SnInMgSb [P4mm, No. 99], uniaxially strained by +0.75% along [001] | r²SCAN | average volume per atom: 25.8 A^3/atom
Pb4H6Cl10Si4 [P-1, No. 2], uniaxially strained by -2.4% along [100] | GLLB-SC | CBM effective mass: 1.10 mₑ
Sr5N2Se2 [C2/m, No. 12], ε_biax = +3% in the (001) plane | HSE | d_max from Se to its first coordination shell: 3.284 Å | strain perpendicular to the (001) plane: -1.967 %
Al2Ir3Mn [P-3m1, No. 164], under 20 GPa pressure | r²SCAN | calculated band gap Eg: 0.00 eV
lead titanate [P21/m, No. 11] | GGA-PBEsol | average volume per atom: 15.2 A^3/atom; vs measured: PbTiO3 (P4mm): volume 12.66 Å³/atom (90 K, diffraction)
Zn2Si [Fm-3m, No. 225] | RPA@r2SCAN | enthalpy of formation: 0.15 eV/atom
SnK2H5F [I4mm, No. 107] | SevenNet-0 (machine-learned potential) | G_VRH: 7.89 GPa | E_VRH: 20.05 GPa | C11: 20.36 GPa | C12: 7.51 GPa | C13: 12.78 GPa | C33: 31.10 GPa
Hg3CdTe4 [I-42m, No. 121], +2% biaxial strain in (100), no Poisson relaxation | r²SCAN | energy relative to the unstrained structure: 7.107 meV per atom | mean in-plane stress (negative in compression): 1.541 GPa
BeHgMg2Te4 [P3m1, No. 156] | HSE06+BSE | 50th-percentile optical transition energy: 4.450 eV
α-AgGaO2 [R-3m, No. 166] | DFT-LDA | average volume per atom: 11.7 A^3/atom; vs measured: AgGaO2 (Pna21): volume 13.59 Å³/atom (293 K, diffraction)
InHgCsF6 [P312, No. 149] | DFT-LDA | CBM effective mass: 0.70 mₑ
Al3CuPtNi [Pmm2, No. 25] | SCAN+rVV10 | density of electronic states g(E) within roughly 0.2 eV on either side of the Fermi level: 0.416 states/eV per atom
bismuth telluride [Fdd2, No. 43], ε_biax = +1% in the (100) plane | GFN1-xTB (tight binding) (remark: doubtful: it relaxed to a cell whose proportions differ from the given one's by over 8%) | energy relative to the unstrained structure: 0.940 meV per atom | mean in-plane stress (negative in compression): 0.500 GPa
Ag2SrSiS3Se [P1, No. 1] | DFT-LDA | directional harmonic mean hole mass ⟨1/mh*⟩⁻¹: 0.377 mₑ
Hf6Ta [I4/mmm, No. 139] | HSE | calculated band gap Eg: 0.00 eV
Nb4Li4SO7 [Cm, No. 8], ε_biax = +1.5% in the (001) plane | GGA-PBEsol | calculated band gap Eg: 1.29 eV
RhNaSe2 [R-3m, No. 166] | PET-OMat-S (machine-learned potential) | average volume per atom: 20.9 A^3/atom
BaOsF6 [R-3] | WC | largest local spin magnetic moment μ_spin: 1.445 μ_B
Ta5Rh [Cmmm], +2% uniaxial strain along [100] | BEEF-vdW (remark: doubtful: the average over energy may be far from the value at the Fermi level itself, and can even change the other way) | density of electronic states g(E) within roughly 0.2 eV on either side of the Fermi level: 0.761 states/eV per atom
Ti3ZrGe2 [Fmm2, No. 42], uniaxially strained by +0.8% along [100] | SevenNet-0 (machine-learned potential) | energy relative to the unstrained structure: 0.373 meV per atom | uniaxial stress σ (positive in tension): 0.828 GPa
Ti2ZrBaO7 [C2, No. 5] | r²SCAN | CBM effective mass: 2.12 mₑ
scheelite-type CaMoO4 [I41/a], +1.6% biaxial strain in the (100) plane, other dimensions held | HSEsol | calculated band gap Eg: 5.00 eV; vs measured: unstrained CaMoO4 (I41/a): band gap 4.76 eV (single crystal, optical absorption edge)
cobalt digermanide [P42/mnm, No. 136], ε_biax = +1% in the (001) plane | PET-OMat-S (machine-learned potential) | energy relative to the unstrained structure: 2.108 meV per atom | mean in-plane stress (negative in compression): 1.940 GPa
In2Li2YCa [P-3m1, No. 164] | vdW-DF2 | density of electronic states g(E) within roughly 0.2 eV on either side of the Fermi level: 0.699 states/eV per atom
C2H5N7O4 [P21/c, No. 14] | r2SCAN+D3(BJ) | d_max from N to its first coordination shell: 1.398 Å
InB3N4 [Amm2, No. 38] | B1WC | calculated minimum direct band gap: 2.039 eV
AlZnTi [P63/mmc, No. 194] | HSE | density of electronic states g(E) within roughly 0.2 eV on either side of the Fermi level: 0.387 states/eV per atom | G_VRH: 88.27 GPa | E_VRH: 211.6 GPa | C11: 234.4 GPa | C12: 69.14 GPa | C13: 56.79 GPa
Co3Pd5 [P4/mmm] | MACE-MPA-0 (machine-learned potential) | average volume per atom: 13.9 A^3/atom
Ga5CoU [P4/mmm, No. 123], +3% strain along the [001] axis, no transverse cell relaxation | MS-B86bl | density of electronic states g(E) within roughly 0.2 eV on either side of the Fermi level: 0.742 states/eV per atom
PbPt5P [P4/mmm, No. 123] | r2SCAN+rVV10 | average volume per atom: 16.2 A^3/atom
Sc3Ag2Cu [P-3m1] | r2SCAN+rVV10 | enthalpy of formation: -0.26 eV/atom
Cd2RbKSb2Cl12 [C2, No. 5] | HSE | calculated band gap Eg: 4.34 eV